Simulation summary

With DFT (r2SCAN), we obtain for LiSmMo2O8 (lithium samarium molybdate) (P2/c, No. 13) a formation energy of -2.58 eV per atom.
With DFT-PBEsol, we obtain for Li4YAs2 (R-3m) a formation energy of -0.87 eV per atom.
With DFT (r2SCAN), we obtain for BaNiIn2 (Cmcm, No. 63) a formation energy of -0.40 eV per atom.
Calculations on phoenicochroite (lead chromate oxide) with r²SCAN0 yield a formation energy of -1.42 eV per atom. In experiments on it, the formation enthalpy is -1172 kJ/mol (298.15 K, acid solution calorimetry).
Calculations on GeI2 (germanium diiodide) (R-3m, No. 166) with rev-vdW-DF2 yield a formation energy of -0.34 eV per atom. Experimentally, GeI2 (P-3m1) has a formation enthalpy of -92 kJ/mol (298 K).
Calculations on Pd13Ge2 (P-1, No. 2) with DFT (r2SCAN) yield a formation energy of -0.22 eV per atom.
With r²SCAN+U, we obtain for huntite-type NdCr3(BO3)4 a formation energy of -2.75 eV per atom.
Calculations on Ag2CdSiSeS3 (Cm, No. 8) with HSE06+D3 yield a formation energy of -0.51 eV per atom.
Calculations on Ti2AlGe3 (Amm2, No. 38) with DFT (r2SCAN) yield a formation energy of -0.47 eV per atom.
With DFT (r2SCAN), we obtain for Sc3Co2ZnIn3 (P-6, No. 174) a formation energy of -0.38 eV per atom.
With r²SCAN+U, we obtain for LiNi3AlO5 (C2/m, No. 12) a formation energy of -1.93 eV per atom.
With DFT (r2SCAN), we obtain for Fe3Al2Si4 (Cmcm, No. 63) a formation energy of -0.25 eV per atom.